Simulation summary

| crystal | symmetry | theory | remark | highest-frequency Γ mode without LO–TO splitting [cm-1] | observed |
|---|---|---|---|---|---|
| HfPt₂Zn | P4/mmm, #123 | HSE | without LO-TO splitting | 189 | - |
| tantalum arsenide | P6̄2m, #189 | PET-OMat-S (machine-learned potential) | without LO-TO splitting | 269 | TaAs (I41md): highest zone-centre phonon 261 cm⁻¹ (at room temperature, by polarised Raman scattering, on a single crystal) |
| ScPdIn₂ | P4/mmm, #123 | GGA-PBEsol | without LO-TO splitting | 197 | - |
| Zr2S3Se | P-3m1 | MACE-MPA-0+D3(BJ) (machine-learned potential) | without LO-TO splitting | 311 | - |